{"formula": "aluminium nitride", "case": "+2% uniaxial strain along [0001]", "xc": "HSE03", "computed energy band gap [eV]": 5.28, "observed": "unstrained AlN (P63mc): band gap = 6.0 eV (direct)"}
{"formula": "Ag₃V₂CrO₆", "sg": "C2/m", "xc": "PBE+U", "cell volume per atom [A^3/atom]": 12.8}
{"formula": "MgLa₂O₄", "sg": "I4/mmm", "case": "+1.6% biaxial strain in the (001) plane, other dimensions held", "xc": "r2SCAN", "computed energy band gap [eV]": 2.95}
{"formula": "ordered In₀.₅Ga₀.₅CuO₂", "sg": "P-3m1", "xc": "PBE", "computed direct gap E_g,dir [eV]": 1.099}
{"formula": "TaNbVC₂", "sg": "R3m", "xc": "PET-OMAD-S (machine-learned potential)", "remark": "without LO-TO splitting", "highest optical phonon frequency at Γ [cm^-1]": 681}
{"formula": "molybdenum mononitride", "sg": "P6₃/mmc", "case": "+1.6% uniaxial strain along [0001]", "xc": "PBEsol", "density of states within about 0.2 eV of the Fermi energy [states/eV per atom]": 0.385, "strain energy E_s [meV per atom]": 5.390, "σ_uniaxial (tensile > 0) [GPa]": 11.07}
{"formula": "PbSnCl4", "case": "sheet", "xc": "HSE06@PBE", "conduction band minimum below the vacuum level [eV]": 4.10}
{"formula": "boron monophosphide", "sg": "R-3m", "xc": "PBE", "θ_D from elastic constants [K]": 1051, "observed": "BP (F-43m): Debye temperature = 985 K"}
{"formula": "KMgSb", "sg": "P4/nmm", "case": "on the lattice of KMgBi", "xc": "GW (G0W0 from PBE)", "computed energy band gap [eV]": 1.75}
{"formula": "ordered Ge₀.₅Si₀.₅O₂", "sg": "Cc", "case": "+0.8% biaxial strain in the (001) plane", "xc": "MACE-MPA-0 (machine-learned potential)", "cell volume per atom [A^3/atom]": 16.6}
{"formula": "TiPdS₄", "sg": "P2/m", "xc": "rVV10", "B_0 [GPa]": 43}
{"formula": "CdAl2SnO6", "sg": "P-3m1", "case": "-1.5% biaxial strain in the (0001) plane", "xc": "r²SCAN+D3(BJ)", "cell volume per atom [A^3/atom]": 11.5}
{"formula": "NaAgHgO₂", "sg": "I4mm", "case": "at 5 GPa", "xc": "PBEsol", "cell volume per atom [A^3/atom]": 14.3}
{"formula": "A-type yttrium sesquioxide", "xc": "LDA", "cell volume per atom [A^3/atom]": 12.8, "observed": "Y2O3 (Ia-3): volume = 14.87 Å³/atom (diffraction)"}
{"formula": "PbCdSSe", "sg": "Amm2", "xc": "PBE", "density of states within about 0.2 eV of the Fermi energy [states/eV per atom]": 0.114}
{"formula": "In₂AlSb₃", "sg": "P-3m1", "xc": "SevenNet-l3i5 (machine-learned potential)", "formation energy [eV atom⁻¹]": 0.00}